Mg2GeSiN4 (space group Pc) by DFT-r2SCAN -> static dielectric constant ε0 8.5
cubic ZrNbF6 (space group No. 225) by DFT-r2SCAN -> average volume per atom 18.0 Å³/atom
orthorhombic lead(II) selenide (space group No. 63) by HSEsol -> calculated Eg 1.18 eV; vs measured: PbSe (Fm-3m): band gap 0.27 eV (powder, diffuse reflectance)
Y2InPb5 (space group I4/mmm) by MACE-MPA-0 (machine-learned potential) -> elastic stiffness coefficient c44 18.77 GPa, Poisson's ratio (Voigt–Reuss–Hill average) 0.364, polycrystalline longitudinal sound velocity 2.654 km s⁻¹, vt (polycrystal) 1.226 km s⁻¹, θD from the mean sound velocity 134.6 K
rhombohedral LaTaO2S2 (space group No. 166) by SevenNet-l3i5 (machine-learned potential) -> VRH shear modulus G 39.02 GPa, polycrystalline Young's modulus (Hill) 106.4 GPa, elastic stiffness coefficient c11 161.0 GPa, elastic stiffness coefficient c12 112.7 GPa, elastic stiffness coefficient c13 95.96 GPa, elastic stiffness coefficient c33 244.6 GPa
orthorhombic EuIn2Al2 (space group No. 44) by LAK -> maximum local spin moment 6.483 Bohr magnetons
trigonal CaMg2Sb2 (space group No. 164), uniaxial strain ∥ [1-100]: -1.2% by DFT-PBEsol -> average volume per atom 27.6 Å³/atom; vs measured: unstrained CaMg2Sb2 (P-3m1): volume 28.51 Å³/atom (diffraction)
monoclinic copper diphosphide (space group No. 14), uniaxial strain ∥ [010]: +2.4% by DFT-r2SCAN (remark: doubtful) -> one-third of the trace of the high-frequency dielectric tensor 14.63, static refractive index n(0) averaged over directions 3.825; vs measured: CuP2 (monoclinic, P21/c): electronic permittivity 10.5 (film, 300 K, spectroscopic ellipsometry)
stishovite (silicon dioxide) (space group No. 136) by vdW-DF-C09 -> formation energy from the elements -2.85 eV atom⁻¹; vs measured: formation enthalpy -874.4 kJ/mol, or -3.0207 eV/atom (stishovite, 298 K)
Co3Pd (space group P-3m1) by MEAM (force field) (remark: without LO-TO splitting) -> top zone-centre optical mode 311 cm⁻¹
trigonal SiGe (space group No. 164), +1.6% isotropic strain within the (11-20) plane by PET-OMat-S (machine-learned potential) -> lowest optical phonon frequency at Γ (imaginary shown as negative) 85.51 cm⁻¹
hexagonal AlI3O9 (space group No. 173) by PET-OMat-S (machine-learned potential) -> average volume per atom 14.8 Å³/atom
cubic Ag2CoBi (space group No. 225) by DFT (LDA) (remark: doubtful) -> density of electronic states g(E) within roughly 0.2 eV on either side of the Fermi level 1.335 states/eV per atom, average Fermi velocity 1.925 10⁵ m/s, spin polarisation near the Fermi level -76.75 %
CuSnO2 (space group P4mm) by vdW-DF2 (remark: without LO-TO splitting) -> top zone-centre optical mode 455 cm⁻¹
monoclinic ZrSi5N8 (space group No. 6) by DFT-PBE (remark: doubtful: it includes the strain energy of another functional's geometry) -> formation energy from the elements -0.95 eV atom⁻¹
tetragonal potassium tetrafluoroargentate(II) (space group No. 139), -0.75% isotropic strain within the (110) plane by DFT-r2SCAN -> strain perpendicular to the (110) plane 1.059 %
I-AuBr (space group I41/amd) by r2SCAN+D3(BJ) (remark: without LO-TO splitting) -> top zone-centre optical mode 240 cm⁻¹
rhombohedral Hf3Si3N8 (space group No. 146) by BLYP (remark: doubtful: it includes the strain energy of another functional's geometry) -> formation energy from the elements -1.26 eV atom⁻¹
zirconium sulfocarbide MAX phase, under 2.5 GPa by SCAN -> density of electronic states g(E) within roughly 0.2 eV on either side of the Fermi level 0.191 states/eV per atom
trigonal lanthanum lutetium oxide (space group No. 156), uniaxial strain ∥ [0001]: -0.8% by HSE06@PBE -> calculated minimum direct energy gap 6.109 eV; vs measured: LaLuO3 (Pnma): optical gap 5.6 eV (at an unstated temperature, on a single crystal)
SrBa2F6 (space group P-3m1), +1.12% shear strain between [0001] and [11-20] by DFT-PBEsol -> calculated minimum direct energy gap 6.763 eV
wurtzite CdO (space group P63mc) by SevenNet-0 (machine-learned potential) -> VRH shear modulus G 18.34 GPa, polycrystalline Young's modulus (Hill) 51.43 GPa, elastic stiffness coefficient c11 116.0 GPa, elastic stiffness coefficient c12 80.38 GPa, elastic stiffness coefficient c13 71.76 GPa, elastic stiffness coefficient c33 109.0 GPa
trigonal WTaSe2Te2 (space group No. 156), under 4 GPa by rev-vdW-DF2 -> density of electronic states g(E) within roughly 0.2 eV on either side of the Fermi level 0.566 states/eV per atom
hexagonal SnMo2VS8 (space group No. 187) by PBE+D3(BJ) -> density of electronic states g(E) within roughly 0.4 eV on either side of the Fermi level 0.202 states/eV per atom, spin polarisation near the Fermi level -23.38 %, maximum local spin moment 0.764 Bohr magnetons